{"formula": "FeRhCoSi", "sg": "F-43m, #216", "case": "-1% uniaxial strain along [001]", "xc": "rev-vdW-DF2", "average volume per atom [Å³ per atom]": 12.0}
{"formula": "BaMg4O5", "sg": "C2/m, #12", "xc": "r²SCAN", "computed Eg [eV]": 3.22}
{"formula": "epsilon-Bi2O3", "sg": "Pccn", "case": "+1.5% biaxial strain in the (100) plane", "xc": "HSE", "average volume per atom [Å³ per atom]": 19.3, "experiment": "unstrained Bi2O3 (Pccn): volume 17.62 Å³/atom (293 K, diffraction)"}
{"formula": "YAgAs", "sg": "P63/mmc, #194", "xc": "DFT-LDA", "formation energy [eV per atom]": -0.76}
{"formula": "KBSiS4", "sg": "I-4, #82", "xc": "GGA-PBEsol", "VRH shear modulus G [GPa]": 10.55, "E_Hill [GPa]": 29.23, "C11 [GPa]": 81.55, "C12 [GPa]": 29.39, "C13 [GPa]": 29.84}
{"formula": "MnFe2Co3", "sg": "P4/mmm, #123", "xc": "r²SCAN", "average volume per atom [Å³ per atom]": 11.5}
{"formula": "Mo6PtCu", "sg": "Pm-3, #200", "xc": "PET-OMAD-S (machine-learned potential)", "bulk modulus [GPa]": 250}
{"formula": "Hg2Zn3S4Se", "sg": "R3m, #160", "xc": "PET-OMat-S (machine-learned potential)", "VRH shear modulus G [GPa]": 22.62, "E_Hill [GPa]": 59.82, "C11 [GPa]": 81.77, "C12 [GPa]": 39.41, "C13 [GPa]": 38.91, "C33 [GPa]": 112.1}